Computed values

Calculations on Hf5Co2Sb2 (No. 63) (spin-restricted) with r2SCAN meta-GGA yield a ΔH_f of -0.5 eV atom⁻¹.
With optB88-vdW, we obtain for kawazulite (Bi2Te2Se) a ΔH_f of -0.3 eV atom⁻¹. In experiments on it, the formation enthalpy is -101.6 kJ/mol (powder, 298 K, EMF of concentration cells).
With rev-vdW-DF2, we obtain for NdRhBr (No. 166) a ΔH_f of -1.2 eV atom⁻¹.
Calculations on FeTeSe (No. 198) with r2SCAN meta-GGA yield a ΔH_f of -0.1 eV atom⁻¹.